Computed values

alpha-boron suboxide, ε_[1$\bar{1}$00] = +0.8%, uniaxial; PET-MAD-S 1.6+D3(BJ) (machine-learned potential); average volume per atom: 7.2 Å^3/atom [observed: unstrained B6O (R-3m): volume 7.34 Å³/atom (diffraction)]
HfW5N6 [C2/m]; PET-OMat-S (machine-learned potential); average volume per atom: 11.1 Å^3/atom
VMnC [I$\bar{4}$m2, tetragonal]; PET-OMat-S (machine-learned potential); average volume per atom: 10.5 Å^3/atom
ZrSnSSe3 [P3m1], -2.4% biaxial strain in the (0001) plane; r2SCAN+rVV10; average volume per atom: 24.5 Å^3/atom
zinc blende gallium arsenide, at a pressure of 4 GPa; MACE-MPA-0 (machine-learned potential); average volume per atom: 22.4 Å^3/atom [observed: GaAs (F-43m) at ambient pressure: volume 22.59 Å³/atom (diffraction)]
MgCdSn2O6 [R3], +2% uniaxial strain along [1-100]; MACE-MPA-0 (machine-learned potential); average volume per atom: 12.6 Å^3/atom
AlB$_2$N$_3$ [Cm, monoclinic], at a pressure of 6 GPa; r2SCAN+rVV10; average volume per atom: 8.6 Å^3/atom
ordered In$_{0.2}$Ga$_{0.8}$As [R3m, rhombohedral], ε_[1$\bar{1}$00] = -1.6%, uniaxial; PET-OMat-S (machine-learned potential); average volume per atom: 24.8 Å^3/atom